Computed values

MgSi7P10 in P1 by r²SCAN => shear modulus 33 GPa, Young's modulus 80 GPa
Li3TbBi2 in P-3m1 by r²SCAN => density 7.28 g/cm³, states at Fermi level 0.02 per eV per atom
Ba3MoO6 in P2_1/c, (010) facet by r²SCAN => surface energy 0.65 J/m2
ordered Mg0.8Hg0.2Se in R3m by HSE06 => volume 27.0 Å³/atom
NaSrAs in P-62m by HSE06 => formation energy -0.97 eV/atom
Fe2GeO4 in Fd-3m by HSE06 => volume 10.7 Å³/atom [experiment: volume = 10.63 Å³/atom (diffraction)]
Pd5Au2Sn in I4/mmm by r²SCAN => shear modulus 48 GPa, Young's modulus 133 GPa
Mg2NbN3 in C2/c by r²SCAN => density 4.88 g/cm³, energy above competing phases 17 meV/atom, cohesive energy 5.26 eV/atom